Calculated properties

Compound & Space group & System & Theory & Remark & Result & measured \\
\hline
MgZn$_5$S$_5$Te & P3m1, #156 & neutral S vacancy (site 1 of 5), 48-atom cell & DD-RSH-CAM & - & theoretical maximum bandgap in the neighbourhood of the Fermi energy 1.607 eV; theoretical energy gap between occupied and unoccupied states 1.607 eV & - \\
CdZn$_5$Se$_3$Te$_3$ & Cm, #8 & Au substituting for Zn (site 3 of 5), 1 in 15 & r²SCAN & - & theoretical maximum bandgap in the neighbourhood of the Fermi energy 1.306 eV; theoretical energy gap between occupied and unoccupied states 0.000 eV & - \\
Cs$_2$SeF$_2$Cl$_4$ & I4/mmm, #139 & Br substituting for Cl, 1 in 16 & r²SCAN & - & theoretical maximum bandgap in the neighbourhood of the Fermi energy 2.629 eV; theoretical energy gap between occupied and unoccupied states 2.629 eV & - \\
Sc$_2$GaAl$_2$N$_5$ & R3m, #160 & neutral Sc vacancy (site 2 of 2), 40-atom cell & GGA-PBEsol & - & theoretical maximum bandgap in the neighbourhood of the Fermi energy 1.175 eV; theoretical energy gap between occupied and unoccupied states 0.000 eV & - \\
Cs$_2$InCl$_5$ & P4/mmm, #123 & Br substituting for Cl (6-fold site), 1 in 20 & HSE & - & theoretical maximum bandgap in the neighbourhood of the Fermi energy 4.244 eV; theoretical energy gap between occupied and unoccupied states 4.244 eV & - \\
TiRuO$_3$ & R-3, #148 & neutral O vacancy, 40-atom cell & evGW@r²SCAN & - & theoretical maximum bandgap in the neighbourhood of the Fermi energy 1.256 eV; theoretical energy gap between occupied and unoccupied states 1.256 eV & - \\
layered hexagonal MgMoN$_2$ & - & Sc substituting for Mg, 25% Sc & HSE & doubtful & theoretical maximum bandgap in the neighbourhood of the Fermi energy 0.563 eV & - \\
BaHfN$_2$ & P4/nmm, #129 & In substituting for Hf, 1 in 8 & HSE & doubtful: the run may have ended in a false, metastable or unconverged electronic or spin state & theoretical maximum bandgap in the neighbourhood of the Fermi energy 2.265 eV; net spin magnetic moment per cell 1 μ_B; highest spin moment of any atom 0.245 μ_B & undoped BaHfN2 (P4/nmm): band gap = 2.17 eV (polycrystal, optical absorption edge) \\
diphosphorus trisulfide & Pmn2$_1$, #31 & As substituting for P, 1 in 16 & DFT-LDA & - & theoretical maximum bandgap in the neighbourhood of the Fermi energy 2.311 eV; theoretical energy gap between occupied and unoccupied states 2.311 eV & - \\
IrIn$_2$BiO$_8$ & Cmmm, #65 & neutral interstitial O, 24-atom cell & r²SCAN+D3(BJ) & not the ground state & theoretical maximum bandgap in the neighbourhood of the Fermi energy 0.601 eV; theoretical energy gap between occupied and unoccupied states 0.259 eV & - \\
HgZn$_2$SSe$_2$ & Cm, #8 & - & DD-r²SCANH & - & theoretical maximum bandgap in the neighbourhood of the Fermi energy 1.646 eV; theoretical energy gap between occupied and unoccupied states 1.646 eV & - \\
Pt$_2$SSe$_3$ & - & Te substituting for Se (site 2 of 2) in a sheet, 1 in 12 & HSE & - & theoretical maximum bandgap in the neighbourhood of the Fermi energy 1.945 eV; theoretical energy gap between occupied and unoccupied states 1.945 eV & - \\
Zn2SnGeN4 & I-4 & In substituting for Zn (site 1 of 2), 1 in 8 & r²SCAN & - & theoretical maximum bandgap in the neighbourhood of the Fermi energy 0.937 eV; theoretical energy gap between occupied and unoccupied states 0.000 eV & - \\
MgInF$_5$ & C2/c, #15 & - & DD-RSH-CAM & - & theoretical maximum bandgap in the neighbourhood of the Fermi energy 11.73 eV; theoretical energy gap between occupied and unoccupied states 11.73 eV & - \\
3R-LaCuO$_2$ & - & Gd substituting for La, 1 in 13 & HSE & doubtful: the step to a band edge, which was taken from another method's bands, may not hold here & theoretical maximum bandgap in the neighbourhood of the Fermi energy 4.182 eV; theoretical energy gap between occupied and unoccupied states 4.182 eV & - \\
RbSbTe$_2$ & R-3m, #166 & Br substituting for Te, 1 in 14 & DFT-LDA & - & theoretical maximum bandgap in the neighbourhood of the Fermi energy 0.625 eV; theoretical energy gap between occupied and unoccupied states 0.000 eV & - \\
Al$_5$P$_3$Sb$_2$ & Imm2, #44 & neutral P vacancy (site 1 of 2), 50-atom cell & HSE & - & theoretical maximum bandgap in the neighbourhood of the Fermi energy 0.826 eV; theoretical energy gap between occupied and unoccupied states 0.000 eV & - \\
NaLiTe & P-62m & Bi substituting for Te (next to 6 Li and 3 Na), 11.1% Bi & GGA-PBEsol & - & theoretical maximum bandgap in the neighbourhood of the Fermi energy 1.823 eV; theoretical energy gap between occupied and unoccupied states 0.000 eV & - \\
wurtz-stannite Ag$_2$CdSiS$_4$ & - & Nb substituting for Cd, 1 in 4 & HSE & - & theoretical maximum bandgap in the neighbourhood of the Fermi energy 1.369 eV; theoretical energy gap between occupied and unoccupied states 0.522 eV; net spin magnetic moment per cell 1 μ_B; highest spin moment of any atom 0.739 μ_B & undoped Ag2CdSiS4 (Pmn21): band gap = 2.56 eV (powder, diffuse reflectance) \\
Hf$_2$SnS$_4$Se$_2$ & P3m1, #156 & Bi substituting for S (site 4 of 4), 1 in 16 & HSE06+D3(BJ) & - & theoretical maximum bandgap in the neighbourhood of the Fermi energy 0.204 eV; theoretical energy gap between occupied and unoccupied states 0.000 eV & - \\
KNaMg$_2$P$_2$ & P4mm, #99 & - & TPSSh & - & theoretical maximum bandgap in the neighbourhood of the Fermi energy 2.185 eV; theoretical energy gap between occupied and unoccupied states 2.185 eV & - \\
CaMnC$_2$O$_6$ & R-3, #148 & Bi substituting for Ca, 1 in 4 & HSEsol & - & theoretical maximum bandgap in the neighbourhood of the Fermi energy 2.777 eV; theoretical energy gap between occupied and unoccupied states 0.702 eV; net spin magnetic moment per cell 19 μ_B; highest spin moment of any atom 4.607 μ_B & - \\
Ca$_3$SnF$_2$ & Cmcm, #63 & neutral F vacancy, 24-atom cell & HSE & - & theoretical maximum bandgap in the neighbourhood of the Fermi energy 0.927 eV; theoretical energy gap between occupied and unoccupied states 0.927 eV; net spin magnetic moment per cell 1 μ_B; highest spin moment of any atom 0.038 μ_B & - \\
In3Ga4AlSb8 & Pm & Ge substituting for Sb (site 1 of 8), 1 in 16 & HSE & - & theoretical maximum bandgap in the neighbourhood of the Fermi energy 0.326 eV; theoretical energy gap between occupied and unoccupied states 0.000 eV & - \\